Simulation summary

Sr4Pd3PtAs4 in C2 was studied in DFT-r2SCAN, where its DOS near EF (about ±0.4 eV) equals 0.413 states/eV per atom, its frequency of the highest optical mode at Γ in the computed cell equals 214.9 cm-1 and its ΔH_mix relative to SrPtAs (I41md) and SrPdAs (I41md) equals -1.836 meV atom⁻¹.
trigonal Ge2Sn4Se5Te in P3m1 (-1% biaxial strain in the (11-20) plane) was studied in DFT-r2SCAN, where its mean atomic volume equals 27 A^3/atom.
WSTe in R3m (+2% biaxial strain in the (0001) plane, other dimensions held) was studied in r²SCAN+D3(BJ), where its nearest-neighbor distance averaged over all atoms equals 2.536 Å, its shortest bond length from Te to its first coordination sphere equals 2.714 Å and its largest Te–ligand distance in the first coordination shell equals 2.715 Å.
In experiments on Sb2O3 (Fd-3m), the volume is 17.10 Å³/atom (diffraction). Sb2O3 in P21/c was studied in DFT (LDA), where its mean atomic volume equals 15 A^3/atom.
tetragonal NiMgGe in P4/nmm (on the lattice of NiAlGe) was studied in DFT-r2SCAN, where its ρ0λ along c equals 13.71 10⁻¹⁶ Ω m².
wurtzite ZnTe (-2.4% biaxial strain in the (10-10) plane) was studied in DFT-r2SCAN, where its total energy per atom referenced to zero strain equals 10.22 meV atom⁻¹ and its mean in-plane stress σ∥ (positive = tensile) equals -2.438 GPa.
Within DFT-PBEsol, Ba2BeN2 in I4/mmm is found to have a lowest optical phonon frequency at Γ (imaginary shown as negative) of 66.44 cm-1.
Within DFT (LDA), trigonal BaCd2O3 in P-3m1 is found to have an arithmetic mean of the Voigt and Reuss shear moduli of 45.00 GPa, an aggregate Young's modulus Y (VRH) of 121.1 GPa, an elastic modulus C11 of 188.0 GPa, an elastic modulus C12 of 111.2 GPa and an elastic modulus C13 of 99.52 GPa.
Within DFT-PBEsol, triclinic Sn4RuP4 in P1 (remark: doubtful) is found to have a static εr of 26.
Within rVV10, monoclinic SnGe3Se4 in Pm is found to have a lowest optical phonon frequency at Γ (imaginary shown as negative) of 24.91 cm-1.
Sc2MnNbO7 in Cm was studied in DFT-r2SCAN, where its ρ equals 3.917 g/cm3, its nearest-neighbor distance averaged over all atoms equals 1.920 Å, its a-axis lattice constant equals 6.256 Å, its unit-cell parameter b equals 9.109 Å, its c equals 5.264 Å and its β (conventional cell) equals 98.68 deg.
Within r²SCAN+SOC, rhombohedral Ti2ZrMo2 in R-3m is found to have a ΔHf of -0.1 eV per atom.
Within DFT-r2SCAN, tetragonal Rb2RuO2Cl4 in I4/mmm (on the lattice of Cs2RuO2Cl4) is found to have a mean electronic dielectric constant ε∞ of 2.615 and a direction-averaged n(0) of 1.617.
Within TM, cubic Al3InSe4 in Pm-3m (+0.8% uniaxial strain along [110]) is found to have a total energy per atom referenced to zero strain of 0.147 meV atom⁻¹ and a σ (uniaxial, tension positive) of 0.233 GPa.
Within DFT-r2SCAN, tetragonal TiW2Sb in P4_2/mmc is found to have a ΔHf of 0.0 eV per atom.
1T-ZrTe2 (+1.5% uniaxial strain along [1-100]) was studied in HSE06+D3(BJ) (remark: without LO-TO splitting), where its maximum zone-center phonon frequency (no LO-TO splitting) equals 239 cm-1.